| compound | space group | system | functional | cell volume per atom [A^3/atom] | observed |
|---|---|---|---|---|---|
| MgLu2Zn | P4/mmm | - | r2SCAN | 23.2 | - |
| cubic K2PbZnF6 | Fm-3m | - | PBEsol | 17.0 | - |
| TiRhPt | P63/mmc | - | vdW-DF-cx | 14.6 | - |
| tetragonal BaMg4Ga2Pb | P4/mmm | - | HSE06 | 26.4 | - |
| monoclinic YCuSnSe2S | Cc | +2.4% biaxial strain parallel to (100) | SevenNet-l3i5 (machine-learned potential) | 24.9 | - |
| orthorhombic Ta2NiIrPt2Zn2 | C222 | +0.8% biaxial strain parallel to (001) | CHGNet 0.3.0 (machine-learned potential) | 15.2 | - |
| rhombohedral CaCd3Ru2Zn6 | R3m | - | r2SCAN | 16.6 | - |
| rhombohedral MgInGaO4 | R3m | -1% biaxial strain parallel to (0001) | SevenNet-l3i5 (machine-learned potential) | 11.9 | - |
| rhombohedral Ca2SSe | R-3m | uniaxial strain ε = +1.5% along [0001] | LDA | 23.0 | - |
| cubic BaNbO3 | - | - | PBEsol | 13.5 | volume = 13.18 Å³/atom (diffraction) |
| tetragonal Mg2STe | I-42d | pressure: 3 GPa | vdW-DF3-opt2 | 26.1 | - |
| tetragonal CSi3 | P-4m2 | - | PBEsol | 14.5 | - |